First-principles data

DFT (PBEsol) gives B2Te5 [I4/m] a lowest zone-center optical phonon frequency (negative if imaginary) of 85.18 cm-1. DFT (PBEsol) predicts that YLi₂B₂C [I4/mmm, tetragonal] has a (ρλ)_c of 33.70 10⁻¹⁶ Ω m². PBE+U gives CoNiGeO₄ [C2/m, monoclinic] a unit-cell parameter a of 10.30 Å, a b lattice parameter of 11.90 Å, a unit cell dimension c of 5.914 Å and an interaxial angle β in the conventional cell of 124.9 degrees. r2SCAN meta-GGA predicts that stannite Cu₂HgGeS₄ [I4̄2m, tetragonal] ((001)-plane biaxial strain: +1.5%) has a lowest zone-center optical phonon frequency (negative if imaginary) of 43.82 cm-1. DFT (PBEsol) predicts that Sc₂Ni₂SnS [R3m, rhombohedral] (+2% biaxial strain in (0001), no Poisson relaxation) has a mean nearest-neighbor separation of 2.459 Å, a smallest first-neighbour distance of sulfur of 2.336 Å and a largest S–ligand distance in the first coordination shell of 3.011 Å. GLLB-SC predicts that SrAl₂TiO₆ [Imm2, orthorhombic] (pressure: 3 GPa) has a calculated bandgap energy of 4.00 eV. DFT (PBE) predicts that Sm₇V₆Al₇ [P3̄m1, trigonal] has a unit-cell parameter a of 5.412 Å and a unit cell dimension c of 16.80 Å. GFN1-xTB (tight binding) gives TiMoS₂Se₂ [P3m1, trigonal] (uniaxial strain ∥ [112̄0]: +1%) (remark: doubtful: it relaxed to a cell whose proportions differ from the given one's by over 8%) a V/N of 18.7 Å³/atom. In experiments on unstrained Ga (Cmcm), the volume is 18.68 Å³/atom (257 K, diffraction). PET-OMAD-S (machine-learned potential) predicts that Ga-II [I4̄3d, cubic] ((111)-plane biaxial strain: +1%) has a V/N of 17.6 Å³/atom. MACE-MPA-0 (machine-learned potential) gives CaCd2As2 [P-3m1] (-1.5% biaxial strain in the (0001) plane) (remark: without LO-TO splitting) a highest Γ-point phonon frequency of 166 cm-1. DFT (PBE) gives KLuZr₂O₆ [Pmm2, orthorhombic] an electron effective mass m* of 0.49 m₀. Experimentally, AlAs (F-43m) has a band gap of 2.16 eV (approximate). GW (G0W0@LDA) predicts that wurtzite AlAs [P63mc] has a calculated bandgap energy of 2.12 eV.